With r2SCAN+rVV10, we obtain for a (100) slab of Ni5S8 (space group F-43m, #216) (without spin polarization) an electron work function of 5.53 eV.

Calculations on the (310) surface of Na2Au (space group I4/mcm) with DFT-r2SCAN yield an E_surf of 0.44 J/m^2.

Calculations on the O interstitial in silver dicyanamide (space group P3121, #152) with the study of a defect (r2SCAN+rVV10, against HSE06's band edges) yield a defect formation energy at mid-gap under the most favorable growth conditions of 2.19 eV and a ΔE_f of the interstitial (E_F at mid-gap, μ of the pure element) of 0.12 eV.

Calculations on Mn4C (space group Pm-3m, #221) with DFT-r2SCAN yield a particle elongation (Gibbs–Wulff construction) of 1, an equilibrium morphology flatness of 1, an area fraction of the dominant facet family in the Wulff shape of 43 %, a mean specific surface energy of the Wulff polyhedron of 1.965 J/m^2, an E_f of a 5 nm nanoparticle of 0.122 eV per atom and a sphericity of the Wulff shape of 0.95.

Calculations on Ti2VMo2 (space group I4/mmm, #139) with DFT-r2SCAN yield a mean atomic volume of 15.6 Å³ per atom.

With r2SCAN+rVV10, we obtain for a (110) slab of Ga2GeSe (space group I-42d, #122) a semilocal electron affinity χ = E_vac − E_C of 4.22 eV and an ionization potential (semilocal DFT) of 5.11 eV.

With DFT-r2SCAN, we obtain for Li4GaGe (space group Amm2, #38) a mean atomic volume of 14.9 Å³ per atom.

With DFT-HSE06, we obtain for RbBSe3 (space group P21/c, #14) a calculated band gap of 2.53 eV.

With DFT-r2SCAN, we obtain for La2Co7 (space group R-3m) a particle elongation (Gibbs–Wulff construction) of 1, an equilibrium morphology flatness of 1.13, an area fraction of the dominant facet family in the Wulff shape of 32 %, a mean specific surface energy of the Wulff polyhedron of 1.25 J/m^2, an E_f of a 5 nm nanoparticle of 0.213 eV per atom and a sphericity of the Wulff shape of 0.94.

With r2SCAN+rVV10, we obtain for the neutral W vacancy in Zr3WN6 (space group Cmc21, #36) (W-rich regime) a formation enthalpy of 5.58 eV.

Calculations on a (01-18) slab of Zr3NbC4 (space group R-3m, #166) with DFT-r2SCAN yield an electron work function of 3.68 eV.

With r2SCAN+rVV10, we obtain for TiSi2O6 (space group C2/c, #15) a mean specific surface energy of the Wulff polyhedron of 1.02 J/m^2, an area fraction of the dominant facet family in the Wulff shape of 48 %, an equilibrium morphology flatness of 1.04, a particle elongation (Gibbs–Wulff construction) of 1.49, a sphericity of the Wulff shape of 0.85 and an E_f of a 5 nm nanoparticle of -3.041 eV per atom.

With DFT-r2SCAN, we obtain for Tb3Ni4As4 (space group Immm, #71) (remark: −0.15 eV on another face) a CH3 adsorption energy (r2SCAN) of 0.26 eV.

With r2SCAN+rVV10, we obtain for Li8As2Se (space group Immm) a mean atomic volume of 15.3 Å³ per atom.

Calculations on a (010) slab of Ti3SiO (space group Cmcm, #63) with r2SCAN+rVV10 yield an E_surf of 2.31 J/m^2.

Calculations on a (51-2) slab of CuZnGaTe3 (space group Cm, #8) with DFT-r2SCAN yield an E_surf of 0.37 J/m^2.

Calculations on BaGaAlO4 (space group C2, #5) with DFT-HSE06 yield an E_form of -2.73 eV per atom.

With DFT-r2SCAN, we obtain for CuAu2AsO4 (space group P1, #1) an E_form of -0.55 eV per atom.

Calculations on orthorhombic distrontium germanide with DFT-r2SCAN yield a mean atomic volume of 33.7 Å³ per atom. In experiments on Sr2Ge (Pnma), the volume is 33.67 Å³/atom (diffraction).

Calculations on As2SeS2 (space group R-3m) with DFT-HSE06 yield a calculated smallest direct gap of 1.20 eV.

With r2SCAN+rVV10, we obtain for the B interstitial in Sn5Te7 (space group C2/m, #12) a binding energy of an extra boron atom to the host lattice of -1.15 eV, a change in cell volume induced by one extra boron atom of 30.8 Å^3 and a change in total magnetization of the cell upon insertion of one B atom of 0.00 μB.

Calculations on MgZn2O3 (space group Cmc21) (gap: HSE06) with the Bethe-Salpeter equation (on r2SCAN's bands, from HSE06's gap) yield a first bright exciton energy (based on the HSE06 gap) of 3.15 eV.

With r2SCAN+rVV10, against HSE06's band edges, we obtain for an As atom occupying a Te lattice site in MgZn4Te5 (space group P3m1, #156) an acceptor transition level relative to the valence band maximum of 0.60 eV, an energy separation between the deepest defect level and the nearest band edge of 0.60 eV, a peak emission energy E_em of the defect of 1.28 eV and a classical carrier capture barrier ΔE_b of 0.99 eV.

With DFT-r2SCAN, we obtain for the (01-13) surface of Nb2C (space group P-3m1) an E_surf of 2.79 J/m^2.